Computed values

formula  symmetry  case  measured  functional  result
GeSb2SeTe3  Pm  -2% biaxial strain in the (001) plane  -  rev-vdW-DF2  cell parameter a 7.139 Å; lattice parameter b 4.135 Å; unit cell dimension c 14.16 Å; crystal density 6.276 g cm⁻³; mean distance to the closest neighbouring atom 2.908 Å; d_min(Sb–first shell) 2.957 Å
Ti2CrN3  I4/mmm  -  -  PBEsol  cell parameter a 2.954 Å; unit cell dimension c 12.43 Å; crystal density 5.808 g cm⁻³; mean distance to the closest neighbouring atom 2.026 Å; d_min(Ti–first shell) 1.989 Å; largest Ti–ligand distance in the first coordination shell 2.164 Å
B2Al2NP3  P3m1  -  -  r2SCAN  cell parameter a 3.315 Å; unit cell dimension c 11.33 Å; crystal density 2.811 g cm⁻³; mean distance to the closest neighbouring atom 1.948 Å; d_min(B–first shell) 1.590 Å; largest B–ligand distance in the first coordination shell 2.019 Å
Al3Ga2O8  C2/m  -0.5% uniaxial strain parallel to [100]  -  r2SCAN  cell parameter a 9.697 Å; lattice parameter b 5.720 Å; unit cell dimension c 4.898 Å; crystal density 4.576 g cm⁻³; mean distance to the closest neighbouring atom 1.858 Å; d_min(Al–first shell) 1.868 Å
Co2Pt5Ni3  C2/m  -  -  PBEsol  cell parameter a 8.145 Å; lattice parameter b 3.781 Å; unit cell dimension c 8.371 Å; crystal density 16.36 g cm⁻³; mean distance to the closest neighbouring atom 2.604 Å; conventional unit-cell parameter β 92.21 °
Zr3O  P6322  at 20 GPa  Zr3O (P6322): a = 5.617, c = 5.185 Å (powder, doped, neutron diffraction)  r2SCAN  cell parameter a 5.439 Å; unit cell dimension c 5.003 Å; crystal density 7.504 g cm⁻³; mean distance to the closest neighbouring atom 2.198 Å; d_min(Zr–first shell) 2.198 Å; largest Zr–ligand distance in the first coordination shell 2.198 Å
AgGe2Te3  C2/c  +1% biaxial strain parallel to (010)  -  r2SCAN  cell parameter a 7.307 Å; lattice parameter b 12.39 Å; unit cell dimension c 7.293 Å; crystal density 6.795 g cm⁻³; mean distance to the closest neighbouring atom 2.905 Å; d_min(Ge–first shell) 2.889 Å
Ba3Bi2O7  I4/mmm  +2% biaxial strain parallel to (001)  -  r2SCAN  cell parameter a 4.466 Å; unit cell dimension c 21.90 Å; crystal density 7.161 g cm⁻³; mean distance to the closest neighbouring atom 2.334 Å; d_min(Ba–first shell) 2.515 Å; largest Ba–ligand distance in the first coordination shell 3.158 Å